OsTh4CSb2(10-10) surface (No. 164) by r²SCAN → surface energy 0.98 J/m²
NdZnSi (P-6m2) by r²SCAN → shear modulus 69 GPa, Young's modulus 163 GPa
HfSr2Si2O8 (No. 166) by r2SCAN, of the electrons alone, at long wavelengths → birefringence 0.010, refractive index 1.909
barium disulfide (BaS2) (No. 64) by rev-vdW-DF2 → magnetic moment 0.00 μB per atom
Zn2NOF5 (P31m) by HSE06+D3 → computed band gap 3.37 eV
Y3SiSe2 (No. 71) by r2SCAN+rVV10 → magnetic moment 0.00 μB per atom
Hf2Pt4InSn (P-3m1) by r²SCAN → shear modulus 59 GPa, Young's modulus 161 GPa
SnCrTlS4 (No. 6) by r2SCAN+rVV10 → formation energy -0.73 eV per atom
Be3Ti4N6 (R3m) by r²SCAN → bulk modulus 265 GPa
Au2Pd7La3 (No. 123) by r2SCAN+rVV10 → magnetic moment 0.00 μB per atom
Si3B4O12 (No. 5) by HSE06 → computed least direct gap 7.72 eV
Sn2FeSbO8(0 1 0) surface (No. 65) by r2SCAN+U → surface energy 1.21 J/m²
SnIn2MgP4 (No. 121), bands: hse06, direction: fastest, kelvin: 300, field: 100, length: 50 by ensemble Monte Carlo (on r2SCAN's valleys corrected by HSE06) → mean velocity of electrons over their first 50 nm at 100 kV/cm 3.76 10⁷ cm/s, electron mobility along the field by Monte Carlo 2400 cm²/(V s)
Co20CrTa2B6 (No. 225) by a learned potential, harmonic, on a structure that the potential relaxed and DFT didn't → lowest optical phonon at Γ (negative if imaginary) by a learned potential 108 cm⁻¹, highest phonon at Γ without the LO shift by a learned potential 581 cm⁻¹, lowest phonon among the waves that double the cell (negative if imaginary) by a learned potential 87 cm⁻¹, most imaginary phonon (negative, or 0 if there is none) by a learned potential 0 cm⁻¹, top of the phonon spectrum by a learned potential 584 cm⁻¹, mean phonon frequency by a learned potential 286 cm⁻¹
TaDyN2Se (No. 156) by HSE06 (remark: 4f levels left out) → computed band gap 1.29 eV
MoSnLiF6 (No. 163) by r2SCAN+U → volume 14.3 Å³ per atom
Ag2Ni4Mn3FeP6O24 (No. 5) by r2SCAN+U → density 4.75 g/cm³, energy above competing phases 7 meV/atom
Sc2GeSb (Cmcm) by r²SCAN → volume 22.2 Å³ per atom
FeNaCs2F6 (No. 225) by r²SCAN → volume 16.6 Å³ per atom; vs observed: volume = 16.68 Å³/atom (diffraction)
gallium antimonate (GaSbO4) (No. 14), temperature: 300 by r²SCAN → lattice thermal conductivity in its best direction at 300 K by the Boltzmann equation in r2SCAN 25.97 W/(m K), mean lattice thermal conductivity with one isotope of each element at 300 K by the Boltzmann equation in r2SCAN 20.14 W/(m K), share of the heat-carrying phonons' scattering that is by four-phonon collisions at 300 K by the Boltzmann equation in r2SCAN 4.6 %, free path beyond which half of the heat is carried at 300 K by the Boltzmann equation in r2SCAN 45.3 nm, lattice thermal conductivity along a at 300 K by the Boltzmann equation in r2SCAN 18.64 W/(m K), lattice thermal conductivity along b at 300 K by the Boltzmann equation in r2SCAN 16.66 W/(m K)
Ni3BeZn2 (P4/mmm) by r²SCAN → density 8.25 g/cm³, energy above competing phases 8 meV/atom, cohesive energy 3.77 eV/atom, states at Fermi level 0.26 per eV per atom
CaScAu2 (Fm-3m) by PBEsol → magnetic moment 0.00 μB per atom
BaMgCdBiSb (P2/m) by r²SCAN → formation energy -0.76 eV per atom
Tc3MoTa3 (No. 65) by r²SCAN → shear modulus 138 GPa, Young's modulus 355 GPa